First-principles data

## orthorhombic FeB4
LDA results
theoretical E_gap: 0.00 eV
experiment: band gap = 0 eV (a metal, no gap)

## BaSrCeFeO6 in F-43m
TM results
net spin moment: 0.20 μB per atom

## CrW2Se4Te2 in P3m1, external pressure of 6 GPa
GW (G0W0 from r²SCAN) results
theoretical E_gap: 0.71 eV

## Au3InSb2 (gold indium antimonide) in Cmcm
PBEsol results
density of states N(E) averaged over approximately E_F ± 0.4 eV: 0.368 states/eV per atom

## 4H-GeC in P63mc, ε_[0001] = -3%, uniaxial
r2SCAN results
theoretical min. direct gap: 3.094 eV

## Ta5Al in C2/m, at 3 GPa
BEEF-vdW results
density of states N(E) averaged over approximately E_F ± 0.2 eV: 0.798 states/eV per atom

## Sb4SeS2 in R-3m
LDA results
VRH shear modulus G: 28.33 GPa
Young's modulus (Voigt–Reuss–Hill average): 71.83 GPa
second-order elastic constant C11: 100.9 GPa
second-order elastic constant C12: 37.57 GPa
second-order elastic constant C13: 36.27 GPa
second-order elastic constant C33: 58.99 GPa

## Cd3Zn3S5Se in P1
PBEsol results
m_e*: 0.13 m0

## C4H16Cl6N2Pt in Immm, ε_[100] = -0.8%, uniaxial
HSE06+D3(BJ) results
remark: doubtful
harmonic average of the effective mass of holes over crystal directions: 5.355 m0

## MoMnAs (molybdenum manganese arsenide) in P-43m
TASK results
density of states N(E) averaged over approximately E_F ± 0.4 eV: 0.358 states/eV per atom

## Zn4Bi2O in I4/mmm
r2SCAN results
volume per atom: 19.7 Å3/atom

## Co-Cu-Ti compound CoCu2Ti4 in R-3m, using the CoCu2Al4 cell parameters
r2SCAN results
density of states N(E) averaged over approximately E_F ± 0.2 eV: 1.049 states/eV per atom